crystal, symmetry, system, functional, remark, result, observed
Cd6TeS3Se2, Cm, -0.5% biaxial strain in the (001) plane, Stillinger-Weber (force field), -, strain-induced change in total energy 0.456 meV/atom; half-trace of the in-plane stress tensor (compression negative) -0.545 GPa, -
PtNi₃, "C2/m, no. 12", no spin, r²SCAN, doubtful: it includes the strain energy of another functional's geometry, energy with respect to the ferromagnetically initialized state 151.8 meV per Ni atom, -
BiSi3, Im-3m, +1% biaxial strain in the (001) plane, WC, doubtful, mean Fermi velocity ⟨v_F⟩ 8.901 10⁵ m/s, -
TaRuCoAl, "P4mm, no. 99", -, PET-OMat-S (machine-learned potential), -, bulk elastic modulus 200 GPa, -
ScGa₂AlO₆, "Cm, no. 8", at 5 GPa, GGA-PBE, doubtful, harmonic mean of the directional hole effective masses 2.356 m_0, -
BaSrHfSnO₆, "F4̄3m, no. 216", +1.5% uniaxial strain along [110], GGA-PBEsol, -, theoretical density 7.359 g/cm^3; average nearest-neighbor distance ⟨d_NN⟩ 2.221 Å; minimum first-shell distance around O 2.047 Å; longest O–neighbour distance in the first coordination sphere 2.067 Å; average strain perpendicular to the loading direction -0.378 %, -
ordered Ga₀.₅Al₀.₅, "R3̄m, no. 166", -, SevenNet-0 (machine-learned potential), -, enthalpy of formation 0.01 eV/atom, -
ordered W₀.₅Mo₀.₅S₂, -, "two-dimensional crystal, +1% uniaxial strain in its plane, at right angles to a shortest lattice vector", vdW-DF-cx, -, electron affinity (EA) 4.32 eV, -
Ru11Rh, Amm2, +2.4% biaxial strain in the (010) plane, optB86b-vdW, -, mean density of states in a window of roughly ±0.4 eV centred on E_F 0.910 states/eV per atom, -
titanium dioxide-II, -, -0.8% uniaxial strain along [001], PW91, -, "computed direct gap E_g,dir 2.667 eV", "unstrained TiO2 (anatase, I41/amd): smallest direct gap 3.98 eV (experiment quoted from earlier work)"
ordered PbS₀.₅Se₀.₅, "P4/nmm, no. 129", -, rVV10, -, theoretical density 7.541 g/cm^3; average nearest-neighbor distance ⟨d_NN⟩ 3.021 Å; a 4.337 Å; cell parameter along the c axis 12.30 Å; average distance from the Pb site to its 3 nearest neighbors 3.049 Å, -
Pt₃NiGeSi₃, "Pm, no. 6", -, r²SCAN, doubtful: it includes the strain energy of another functional's geometry, enthalpy of formation -0.57 eV/atom, -
FePtNi3, I4mm, -1% biaxial strain in the (001) plane, EAM (force field), -, strain-induced change in total energy 0.272 meV/atom; half-trace of the in-plane stress tensor (compression negative) -0.439 GPa, -
Rh3Pb2Se2, R-3m, -, MACE-MPA-0 (machine-learned potential), -, cell volume per atom 20.6 Å3/atom, -
InAs (indium arsenide), "Pa3̄, no. 205", -, GGA-PBE, -, estimated Vickers hardness (empirical correlation) 3.854 GPa; polycrystalline longitudinal sound velocity 3.740 km s⁻¹; v_t (polycrystal) 2.084 km s⁻¹; θ_D from the mean sound velocity 230.8 K, "InAs (F-43m): Knoop hardness 4.22 GPa, longitudinal speed of sound 4.35 km/s, transverse speed of sound 2.35 km/s; InAs (sphalerite, F-43m): Debye temperature 249 K (0 K)"
L12 MnPt₃, "Pm3̄m, no. 221", -, LDA, -, magnetic moment per atom 1.01 μB/atom, saturation moment per atom 1.01 μB